Computed values

| Crystal | Symmetry | Case | Functional | Remark | Result | measured |
|---|---|---|---|---|---|---|
| zincblende TiC | No. 216 | - | r²SCANh | - | calculated lowest direct bandgap 1.144 eV | - |
| HfSiO4 | No. 3 | - | DFT-PBEsol | doubtful | average Hf-site bond length (first coordination sphere) 2.006 angstrom | - |
| wurtzite GaN | P63mc | +0.5% uniaxial strain along [11-20] | DFT (r2SCAN) | - | calculated band gap 2.32 eV | unstrained GaN (wurtzite, P63mc): band gap = 3.51 eV (2 K) |
| ordered Cd0.25Mg0.5Zn0.25S0.75Se0.25 | No. 8 | +1.2% biaxial strain in the (001) plane | DFT-PBEsol | - | mean atomic volume 23.1 A^3/atom | - |
| ordered PbSe0.25S0.75 | No. 221 | +2.4% biaxial strain in the (001) plane, other dimensions held | PET-OMat-S (machine-learned potential) | - | elastic strain energy 12.49 meV atom⁻¹; mean in-plane stress σ∥ (positive = tensile) 2.813 GPa | - |
| B1 ZrC | - | - | WC | - | density of states N(E) averaged over approximately EF ± 0.2 eV 0.155 states/eV per atom; mean magnitude of the group velocity on the Fermi surface 5.563 10⁵ m/s | - |
| CoNi3Si8 | No. 166 | +1% biaxial strain in the (0001) plane | GFN1-xTB (tight binding) | - | mean atomic volume 14.7 A^3/atom | - |
| Ni2AgSn | No. 225 | - | MACE-MPA-0 (machine-learned potential) | - | compression modulus 132 GPa | - |
| ordered Ga0.5Al0.5N | No. 156 | - | SevenNet-0 (machine-learned potential) | - | lowest Γ-point phonon frequency excluding acoustic modes (imaginary reported as negative) 179.8 cm^-1 | - |
| PbBr2 | No. 62 | on the lattice of PbCl2 | DFT-PBEsol | - | calculated lowest direct bandgap 3.037 eV | - |
| wurtzite BeTe | - | - | GW (G₀W₀@PBE) | - | calculated lowest direct bandgap 3.724 eV | BeTe (zinc blende, F-43m): smallest direct gap = 4.1 eV (300 K, optical reflection) |
| In6Al2N7P | No. 8 | - | PET-OMat-S (machine-learned potential) | - | mean atomic volume 15.7 A^3/atom | - |
| Al2Cu | P-3m1 | +1.5% uniaxial strain along [1-100] | DFT-PBEsol | - | density of states N(E) averaged over approximately EF ± 0.2 eV 0.243 states/eV per atom; mean magnitude of the group velocity on the Fermi surface 9.976 10⁵ m/s; elastic strain energy 0.974 meV atom⁻¹; longitudinal stress in uniaxial tension (+) or compression (−) 1.731 GPa | - |
| MoP | P-6m2 | - | DFT (r2SCAN) | - | density of states N(E) averaged over approximately EF ± 0.2 eV 0.372 states/eV per atom; mean magnitude of the group velocity on the Fermi surface 6.392 10⁵ m/s | - |
| FeGa4 | No. 229 | - | DFT-PBEsol | doubtful | density of states N(E) averaged over approximately EF ± 0.4 eV 0.744 states/eV per atom; max. Γ phonon freq. (computed cell) 341.3 cm^-1 | - |
| PdNi3Ge2Si2 | No. 6 | -1% biaxial strain in the (001) plane | PET-MAD-S 1.6 (machine-learned potential) | - | elastic strain energy 1.939 meV atom⁻¹; mean in-plane stress σ∥ (positive = tensile) -2.271 GPa | - |
| CdPb2Te3 | C2 | - | AM05 | - | average electron effective mass 0.21 m_0 | - |
| Fe6SnAs | P-6m2 | -1% biaxial strain in the (0001) plane | DFT-PBE | - | calculated band gap 0.00 eV | - |
| CuGe2N3 | No. 36 | -2.4% biaxial strain in the (001) plane, other dimensions held | DFT-PBE | - | density of states N(E) averaged over approximately EF ± 0.4 eV 0.030 states/eV per atom; elastic strain energy 17.89 meV atom⁻¹; mean in-plane stress σ∥ (positive = tensile) -10.00 GPa | - |
| EuGeSb2 | No. 156 | - | SevenNet-l3i5 (machine-learned potential) | doubtful: it relaxed to a cell whose proportions differ from the given one's by over 8% | modulus of rigidity (Hill average) 4.45 GPa; Hill-averaged Young's modulus 12.47 GPa; elastic stiffness c11 23.22 GPa; elastic stiffness c12 13.40 GPa; elastic stiffness c13 23.45 GPa; elastic stiffness c33 59.37 GPa | - |
| NbSnS4 | - | nanosheet | PW91+SOC | doubtful: it includes the strain energy of another functional's geometry | formation energy from the elements -0.49 eV/atom | - |
| IrCo2Al | P4/mmm | - | DFT-PBE | without LO-TO splitting | maximum zone-center phonon frequency (no LO-TO splitting) 310 cm^-1 | - |
| Cd3S2Se | No. 156 | +2% uniaxial strain along [0001] | DFT-PBE | - | calculated band gap 0.59 eV | - |
| KGaF4 | I-4m2 | - | DFT-PBE | - | orientationally averaged electronic relative permittivity εr,∞ 1.948; orientationally averaged refractive index in the long-wavelength limit 1.396; ne − no 0.007 | - |